Q: What does PBEsol give for Hf2Ni (space group I4/mcm, tetragonal)?
A: The average volume per atom is 17.3 Å³/atom.
Measurements on Hf2Ni (I4/mcm) find a volume of 17.95 Å³/atom (diffraction).

Task: estimate the PET-OMAD-S (machine-learned potential) result for Cu3Au-type HfIr3 (-1.2% isotropic strain within the (001) plane).
Answer: average volume per atom 14.9 Å³/atom
Measurements on unstrained HfIr3 (Pm-3m) find a volume of 15.23 Å³/atom (diffraction).